Calculated properties

r²SCAN run on SnMgS3 (P1), on the lattice of MgTiS3 finished: average nearest-neighbor distance = 2.460 Å, mean bond length between the Sn site and its 6 nearest neighbours = 2.547 Å
HSE06@PBE run on B3 aluminum phosphide, -1% biaxial strain in the (001) plane finished: calculated energy gap = 2.22 eV [expt.: unstrained AlP (F-43m): band gap 2.45 eV (300 K, indirect absorption edge)]
GGA-PBEsol run on Ti2WHfO8 (Cmm2) finished: mean atomic volume = 11.1 Å³/atom
GGA-PBE run on Cs2Zn3N2Te (P6/mmm) finished: calculated lowest direct bandgap = 0.422 eV
r²SCAN run on cubic molybdenum monocarbide finished: density of states within about 0.2 eV of the Fermi energy = 0.617 states/eV per atom, average Fermi velocity = 6.118 10⁵ m/s
GGA-PBEsol run on Bi2PbSnO6 (R-3) finished: calculated energy gap = 1.63 eV
AM05 run on Mg5ZnO6 (C2/m), +2% biaxial strain in the (001) plane finished: calculated lowest direct bandgap = 3.433 eV
LDA run on In2GaAs2Sb (Imm2) finished: E_form = -0.20 eV atom⁻¹
GGA-PBEsol run on V2SeS (C2/m), -1.5% uniaxial strain along [010] finished: mean atomic volume = 13.9 Å³/atom
GGA-PBEsol run on Sn5CdO6, two-dimensional (2D) nanosheet finished: average nearest-neighbor distance = 2.164 Å, thickness excluding van der Waals radii = 2.370 Å, a = 4.172 Å, mean bond length between the Cd site and its 4 nearest neighbours = 2.188 Å
CHGNet 0.3.0+D3(BJ) (machine-learned potential) run on AgMgP (Pnma), +3% biaxial strain in the (001) plane, other dimensions held finished: strain energy per atom = 11.95 meV atom⁻¹, average in-plane normal stress (+ tensile, − compressive) = 3.929 GPa
PBE0@PBE run on Al3As2Sb (C2221) finished: calculated energy gap = 2.49 eV
optB88-vdW run on TaGe2Sb (P3m1) (remark: doubtful: it includes the strain energy of another functional's geometry) finished: E_form = 0.38 eV atom⁻¹
GGA-PBE run on TiSeTe, two-dimensional (2D) nanosheet finished: average nearest-neighbor distance = 2.629 Å, thickness excluding van der Waals radii = 3.283 Å, a = 3.642 Å, mean bond length between the Ti site and its 6 nearest neighbours = 2.673 Å
GGA-PBE run on SnRb4S4 (P-43m), on the lattice of Cs4SnS4 (remark: without LO-TO splitting) finished: highest phonon wavenumber at q = 0 (without LO–TO splitting) = 298 1/cm
r²SCAN run on Ru2MoTiSi2 (Pmc21), on the lattice of TiMoCo2Si2 finished: density of states within about 0.4 eV of the Fermi energy = 0.647 states/eV per atom
GGA-PBE run on PbSn2Si (R3m) finished: lowest q = 0 optical phonon frequency ν_opt (minus sign if imaginary) = 35.32 1/cm
PET-OMAD-S (machine-learned potential) run on GeSi3 (P-6m2), +1.5% biaxial strain in the (11-20) plane finished: strain energy per atom = 5.154 meV atom⁻¹, average in-plane normal stress (+ tensile, − compressive) = 2.628 GPa
GGA-PBEsol run on LaKTe2 (R-3m), -3% uniaxial strain along [1-100] (remark: without LO-TO splitting) finished: highest phonon wavenumber at q = 0 (without LO–TO splitting) = 151 1/cm
GGA-PBE run on Ga2FeTe4 (P-42m), at 1.5 GPa (remark: doubtful) finished: density of states within about 0.4 eV of the Fermi energy = 0.357 states/eV per atom
GGA-PBEsol run on Ta3NbC4 (Cmmm), +1% biaxial strain in the (001) plane finished: longest Nb–neighbour distance in the first coordination sphere = 2.250 Å, ε_⊥ (normal to the (001) plane) = -0.630 %
r²SCAN run on AlGaP2 (P3m1), at 5 GPa finished: mean atomic volume = 19.6 Å³/atom
PBE+D3(BJ) run on antiperovskite Sr3SnO (Pm-3m), -2% uniaxial strain along [110] finished: strain energy per atom = 3.231 meV atom⁻¹, σ (uniaxial, tension positive) = -1.967 GPa
AM05 run on BaSrTi2O6 (BST50) (P4/mmm), +1.6% uniaxial strain along [001] finished: mean atomic volume = 12.4 Å³/atom